Compound; Symmetry; Case; Functional; Remark; Result; lab value
AuAlF4; Cmmm; -; GGA-PBE; doubtful; "average electronic part of the relative permittivity 2.942; directionally averaged long-wavelength refractive index 1.715"; -
CdZnHf4O10; Amm2; on the lattice of CdZnGe4O10; GGA-PBEsol; -; theoretical smallest valence-to-conduction band gap at the same k-point 3.904 eV; -
La1 Lu1 O3; #12; -1.5% uniaxial strain along [010]; MACE-MPA-0 (machine-learned potential); -; "energy relative to the unstrained structure 0.940 meV/atom; σ (uniaxial, tension positive) -1.326 GPa"; -
ordered Na0.5Li0.5NbO3; #146; -3.6% biaxial strain in the (0001) plane; HSE06@PBE; -; theoretical band-gap energy 5.18 eV; -
Cu3 S2 Se1; #187; -1.2% uniaxial strain along [0001]; GGA-PBEsol; -; "density of electronic states g(E) within roughly 0.4 eV on either side of the Fermi level 0.312 states/eV per atom; energy relative to the unstrained structure 1.562 meV/atom"; -
Bi2 Te3; -; two-dimensional structure, +0.5% biaxial strain in its plane; GGA-PBEsol; without LO-TO splitting; highest phonon wavenumber at q = 0 (without LO–TO splitting) 146 cm⁻¹; -
C1 Hf1 Mo1 N1; #156; -; SevenNet-l3i5 (machine-learned potential); -; incompressibility 335 GPa; -
F6 La1 Sc1; #10; -; GGA-PBE; -; cell volume per atom 15.2 Å³/atom; -
fcc Mg; -; -; DFT-LDA; -; cell volume per atom 21.7 Å³/atom; Mg (P63/mmc): volume 23.79 Å³/atom (diffraction)
alpha-quartz SiO2; #152; -1.2% biaxial strain in the (0001) plane; PET-OMat-S (machine-learned potential); -; cell volume per atom 13.0 Å³/atom; unstrained SiO2 (P3121): volume 12.58 Å³/atom (diffraction)
Ni3 Rb2 S4; #69; -; WC; -; cell volume per atom 21.5 Å³/atom; -
As3 Cs5 Sr2; #139; +1.5% biaxial strain in the (100) plane; WC; -; cell volume per atom 39.8 Å³/atom; -
C2 Mo1 Si1; #156; at 8 GPa; GGA-PBEsol; -; "unit cell dimension a 3.058 Å; unit-cell edge length c 10.90 Å; calculated density 5.569 g/cm3; ⟨d_NN⟩ 1.905 Å; distance from carbon to the closest atom in its first coordination shell 1.859 Å; distance from C to its farthest first-shell neighbor 2.077 Å"; -
Hg1 Te7 Zn6; #160; -; GGA-PBE; -; directionally averaged hole effective mass (harmonic mean) 0.178 m₀; -
Au1 C2 Ga1 O6; #148; -; r2SCAN meta-GGA; -; theoretical smallest valence-to-conduction band gap at the same k-point 1.808 eV; -
In1 Se1; #194; -; GGA-PBEsol; -; E_f -0.41 eV/atom; In1 Se1 (R3m): formation enthalpy -118 kJ/mol (at 298 K)
As1 Sc1 Se2 Te1; #160; -; r²SCAN+rVV10; doubtful: it includes the strain energy of another functional's geometry; E_f -0.99 eV/atom; -
Sn2SbNbO6; Pmm2; -; GGA-PBEsol; -; "unit cell dimension a 3.982 Å; b-axis lattice constant 5.633 Å; unit-cell edge length c 6.637 Å; calculated density 6.114 g/cm3; ⟨d_NN⟩ 2.030 Å"; -
TaSi3C4; P3m1; -; GGA-PBEsol; -; cell volume per atom 11.3 Å³/atom; -
Al2 Sn1; #71; -; PET-MAD-S 1.6 (machine-learned potential); -; lowest zone-center optical phonon frequency (negative if imaginary) 75.00 cm⁻¹; -
c-Na3PSe4; -; -; HSE06@PBE; -; theoretical band-gap energy 2.08 eV; -
Al2 Mn1 O6 Ti1; #146; -; PET-OMat-S (machine-learned potential); -; "elastic stiffness coefficient c44 79.03 GPa; Poisson's ratio ν_H in the Hill approximation 0.294; v_L (polycrystal) 8.433 km/s; shear sound speed (polycrystalline) 4.551 km/s; Θ_D (elastic) 703.8 K"; -
ordered Mg0.5Cd0.5Te; #115; -; GGA-PBEsol; -; "unit cell dimension a 4.583 Å; unit-cell edge length c 6.437 Å; calculated density 4.814 g/cm3; ⟨d_NN⟩ 2.793 Å; distance from cadmium to the closest atom in its first coordination shell 2.814 Å; distance from Cd to its farthest first-shell neighbor 2.814 Å"; -
Al3N2P; P3m1; -; GGA-PBE; doubtful: it includes the strain energy of another functional's geometry; E_f -0.82 eV/atom; -